According to RPBE, the (01-12) ZnRh<sub>3</sub>Sm<sub>2</sub> surface (space group R-3m, No. 166) has a DFT-RPBE adsorption energy E<sub>ad</sub> of molecularly adsorbed N<sub>2</sub> of -0.67 eV.
According to the study of adsorption in HSE06 (starting from r2SCAN+rVV10's structures), the (100) UCs<sub>2</sub>F<sub>7</sub> surface (space group P2<sub>1</sub>/c, No. 14) has an adsorption energy E<sub>ads</sub> of CO calculated with the HSE06 hybrid functional of -0.04 eV.
At the HSE06 hybrid DFT level, CaZnOS (space group P63mc) shows a magnetic moment of 0.00 Bohr magnetons per atom.
At the r2SCAN meta-GGA level, the (201) ScPr<sub>2</sub>Si<sub>2</sub> surface (space group P4/mbm, No. 127) shows an E<sub>surf</sub> of 1.21 J m⁻².
According to r2SCAN+rVV10, cristobalite-type boron arsenate (space group I-4, No. 82) has an electron density-of-states effective mass of 0.64 m_0, a hole density-of-states effective mass of 8.75 m_0, a minimum energy separation to the next conduction band for states near the CBM of 2.93 eV, an electron effective mass in the lightest direction of 0.60 m_0, a maximum directional electron effective mass of 0.68 m_0 and a splitting between the spin-up and spin-down conduction band minima of 0.00 eV.
According to r2SCAN+rVV10, Pd<sub>6</sub>S (space group P-31c, No. 163) has an equilibrium crystal shape (ECS) elongation of 1, an equilibrium crystal shape (ECS) flatness of 1, a fraction of the Wulff shape covered by the predominant {hkl} family of 26 %, a ⟨γ⟩_Wulff of 1.61 J m⁻², a 5 nm particle formation energy of 0.037 eV per atom and an equilibrium morphology sphericity of 0.97.
According to r2SCAN meta-GGA, the (111) RuEu<sub>2</sub>H<sub>6</sub> surface (space group Fm-3m, No. 225) (remark: on (111), next to Eu and Ru) has an E<sub>FS</sub>(H<sub>2</sub> dissociation, adjacent fragments, r²SCAN) of 1.38 eV.
At the r2SCAN meta-GGA level, In<sub>12</sub>SbP<sub>11</sub>F<sub>72</sub> (space group P-3m1, No. 164) shows a computed band gap of 4.18 eV.
According to r2SCAN meta-GGA, the (11-22) MnCa<sub>6</sub>N<sub>5</sub> surface (space group P6<sub>3</sub>/mcm, No. 193) has an E<sub>surf</sub> of 1.08 J m⁻².
According to r2SCAN meta-GGA, Cs2GeCl6 (space group Fm-3m) has a bulk modulus K of 12 GPa.
At the the study of adsorption in HSE06 (starting from r2SCAN's structures) level, the (110) inverse trirutile Cr<sub>2</sub>TeO<sub>6</sub> surface shows a HSE06-calculated hydrogen adsorption energy ΔE_H of -2.72 eV.
According to r2SCAN meta-GGA, Mo2CoB2 (space group Immm) has a density of 8.93 g/cm³, a signed distance to the hull of all other phases (positive above) of -8 meV atom⁻¹, a cohesive energy of 6.13 eV per atom and a total DOS at the Fermi energy of 0.52 per eV per atom.
At the learned potential, on a structure that it relaxed and DFT didn't level, the (11-22) Sn<sub>3</sub>Zr<sub>5</sub>O surface (space group P6<sub>3</sub>/mcm, No. 193) shows a ΔE_H* (MLFF energy and relaxation, not DFT-relaxed) of -1.16 eV.
At the HSE06 hybrid DFT level, Zn<sub>2</sub>BaO<sub>3</sub> (space group Immm, No. 71) shows a computed lowest direct bandgap of 3.76 eV.
At the r2SCAN meta-GGA level, Ti<sub>3</sub>MgN<sub>4</sub> (space group C2/m, No. 12) shows a bulk modulus K of 260 GPa.
According to r2SCAN+rVV10, V<sub>2</sub>ZrC (space group Cmmm, No. 65) has a density of 6.19 g/cm³, a signed distance to the hull of all other phases (positive above) of 155 meV atom⁻¹, a cohesive energy of 6.27 eV per atom and a total DOS at the Fermi energy of 0.73 per eV per atom.
At the r2SCAN meta-GGA level, Pt3B2 (space group R-3c) shows a cell volume per atom of 12.3 Å³/atom.
At the G₀W₀@r2SCAN level, Pb<sub>2</sub>CaO<sub>2</sub>Br<sub>2</sub> (space group Pnma, No. 62) shows a one-shot GW band gap of 4.48 eV.
At the r2SCAN meta-GGA level, Mn4FeGe (space group C2/m) shows a density of 7.16 g/cm³, a signed distance to the hull of all other phases (positive above) of 27 meV atom⁻¹, a cohesive energy of 3.66 eV per atom and a total DOS at the Fermi energy of 0.37 per eV per atom.
According to r2SCAN meta-GGA, ScSbSe (space group P4/nmm, No. 129) has a ΔE<sub>f</sub> of -1.18 eV per atom.
At the r2SCAN meta-GGA level, Ni<sub>3</sub>Ca<sub>2</sub>Ge<sub>2</sub> (space group Pmma, No. 51) shows a cell volume per atom of 17.8 Å³/atom.
At the r2SCANh level, wurtz-stannite GaCd<sub>2</sub>AgS<sub>4</sub> shows a cell volume per atom of 23.4 Å³/atom. In experiments on it, the volume is 23.30 Å³/atom (293 K, diffraction).
At the G₀W₀@r2SCAN level, Li<sub>2</sub>C<sub>2</sub>O<sub>2</sub>N<sub>8</sub>·4H<sub>2</sub>O (space group P-1, No. 2) shows a one-shot GW band gap of 5.92 eV.
According to r2SCAN+rVV10, ullmannite-type IrSbSe has a ΔE<sub>f</sub> of -0.55 eV per atom.
According to band alignment in G0W0 (on r2SCAN's bands), the (111) α-lithium oxide surface has a G0W0 ionization potential of the most stable surface of 6.02 eV and an E<sub>vac</sub> − E<sub>CBM</sub> (G0W0, most stable face) of -2.17 eV.
According to r2SCAN meta-GGA, the (321) NiCo<sub>3</sub>Zr<sub>4</sub> surface (space group Im-3m, No. 229) has an E<sub>surf</sub> of 2.01 J m⁻².
According to r2SCAN meta-GGA, ReNbSi (space group Ima2, No. 46) has a shear modulus G of 114 GPa and a Young's modulus (Y) of 299 GPa.
At the r2SCAN+rVV10 level, the (112) HgLa<sub>2</sub>Sb<sub>4</sub> surface (space group P-4m2, No. 115) shows an E<sub>surf</sub> of 0.75 J m⁻².
At the a calculation of effective masses (r2SCAN on HSE06's structure, without spin-orbit coupling) level, Ga<sub>4</sub>SrO<sub>7</sub> (space group C2/c, No. 15) shows a splitting between the spin-up and spin-down conduction band minima of 0.00 eV, an energy of the next band above the CBM at the same k-point, relative to the CBM of 2.87 eV, a closest approach in energy of the top valence band to the next lower band around the VBM of 0.44 eV, an effective hole mass m<sub>h</sub>* along the direction of smallest mass of 0.95 m_0, a depth of the highest opposite-spin valence state below the valence band maximum of 0.00 eV and an energy separation to the next band at the valence band maximum of 0.51 eV.
At the the study of a defect (r2SCAN, along one configuration coordinate) level, In incorporated on the Hf sublattice in TiHf<sub>3</sub>O<sub>8</sub> (space group I-42m, No. 121) shows a defect luminescence FWHM at 300 K of 0.79 eV and a total Huang-Rhys (HR) factor of the defect centre of 35.4.
According to PBE0, Hf<sub>7</sub>CrSrO<sub>16</sub> (space group P1, No. 1) has a computed band gap of 5.14 eV.
At the an optimally tuned hybrid with spin-orbit coupling level, Be<sub>3</sub>SrO<sub>4</sub> (space group P-62c, No. 190) shows a computed band gap of 7.17 eV.